First-principles data

* ordered Ge0.5Si2.5N4 (Pm), v_{N} (q = 0) defect (site 4 of 8), simulation box of 28 atoms: DFT (PBE) (remark: doubtful) computed largest spacing between adjacent energy levels near the Fermi level 1.278 eV
* GeSi5 (Pm), Ga_{Si} defect (site 1 of 10), Ga doping level: 10%: LAK computed largest spacing between adjacent energy levels near the Fermi level 0.512 eV, computed HOMO-LUMO energy gap ΔE_HL 0.000 eV
* W3S5Te, v_{W} (q = 0) defect (next to 5 S and 1 Te) in a sheet, simulation box of 27 atoms: DFT (PBE) computed largest spacing between adjacent energy levels near the Fermi level 0.605 eV, computed HOMO-LUMO energy gap ΔE_HL 0.071 eV
* hexagonal LiO (P63/mmc), neutral O vacancy, 32-atom cell: HSE06@PBE computed largest spacing between adjacent energy levels near the Fermi level 4.482 eV, computed HOMO-LUMO energy gap ΔE_HL 4.482 eV; vs lab value: undoped LiO (P63/mmc): optical gap = 3.0 eV (powder, 295 K, UV/Vis diffuse reflectance)
* rutile GeO2 (P42/mnm): DFT (r2SCAN) computed largest spacing between adjacent energy levels near the Fermi level 2.405 eV, computed HOMO-LUMO energy gap ΔE_HL 2.405 eV; vs lab value: band gap = 4.68 eV (rutile, 10 K, optical absorption)
* scheelite-type hafnium germanate: HSE06@PBE computed largest spacing between adjacent energy levels near the Fermi level 5.941 eV, computed HOMO-LUMO energy gap ΔE_HL 5.941 eV
* ordered GaSe0.25S0.75 (P3m1), Cl_{S} defect (site 2 of 3), substituted fraction x = 1/12: PBE+D3(BJ) computed largest spacing between adjacent energy levels near the Fermi level 0.876 eV, computed HOMO-LUMO energy gap ΔE_HL 0.000 eV
* sellaite (magnesium fluoride), O_{F} defect, doped with 25% oxygen and biaxially strained by -2.4% in the (001) plane: SCAN computed largest spacing between adjacent energy levels near the Fermi level 4.670 eV, computed HOMO-LUMO energy gap ΔE_HL 1.754 eV; vs lab value: undoped MgF2 (P42/mnm): band gap = 12.0 eV
* Na6O2BrCl (Fm-3m), v_{Na} (q = 0) defect, simulation box of 40 atoms: DFT (PBEsol) computed largest spacing between adjacent energy levels near the Fermi level 2.085 eV, computed HOMO-LUMO energy gap ΔE_HL 0.000 eV
* ordered Cd0.25Zn0.75Se (Pmm2), I_{Se} defect (next to 4 Zn), +1.2% biaxial strain in the (100) plane (cubic {110}), 1 in 16 substituted: DFT (PBEsol) computed largest spacing between adjacent energy levels near the Fermi level 0.621 eV, computed HOMO-LUMO energy gap ΔE_HL 0.000 eV; vs lab value: Cd0.25Zn0.75Se (alloy, F-43m): band gap = 2.46 eV (film, 15 K, photoluminescence)
* Si3Ge3N8 (Cc): hybrid DFT (HSE06) computed largest spacing between adjacent energy levels near the Fermi level 5.016 eV, computed HOMO-LUMO energy gap ΔE_HL 5.016 eV
* YSc2InN4 (I-4m2), Ge substituting for In, under -0.75% of biaxial strain in the (001) plane, 1 in 5: r2SCAN+D3(BJ) computed largest spacing between adjacent energy levels near the Fermi level 0.845 eV, computed HOMO-LUMO energy gap ΔE_HL 0.000 eV
* ordered Hf0.25Ti0.75O2 (Cmmm): r2SCANh computed largest spacing between adjacent energy levels near the Fermi level 3.226 eV, computed HOMO-LUMO energy gap ΔE_HL 3.226 eV
* GeSiO4 (Pc): HSE06@PBE computed largest spacing between adjacent energy levels near the Fermi level 6.635 eV, computed HOMO-LUMO energy gap ΔE_HL 6.635 eV
* GeSSe (C2), Se_{S} (q = 0) defect, simulation box of 36 atoms: PBE0@PBE computed largest spacing between adjacent energy levels near the Fermi level 3.143 eV, computed HOMO-LUMO energy gap ΔE_HL 3.143 eV
* W2MoS6, S_{Mo} (q = 0) defect in a sheet, simulation box of 36 atoms: hybrid DFT (HSE06) computed largest spacing between adjacent energy levels near the Fermi level 0.968 eV, computed HOMO-LUMO energy gap ΔE_HL 0.968 eV